First-principles data

LAK run on AlSb finished: Hill-averaged Poisson ratio = 0.234, theoretical Vickers hardness (Hv, empirical model) = 5.107 GPa, longitudinal sound velocity vl (polycrystalline) = 4.928 km s⁻¹, transverse acoustic velocity vT in polycrystalline form = 2.903 km s⁻¹, θD from the mean sound velocity = 305.6 K; vs observed: Poisson's ratio 0.268 (isotropic average of measured elastic constants), Vickers hardness 3.4 GPa, longitudinal speed of sound 4.91 km/s, transverse speed of sound 2.84 km/s, Debye temperature 292 K (zincblende, 300 K)
PBE run on ordered AlP0.75As0.25 (Amm2, No. 38), keeping the Al4P3Sb lattice (remark: without LO-TO splitting) finished: maximum zone-center phonon frequency (no LO-TO splitting) = 383 1/cm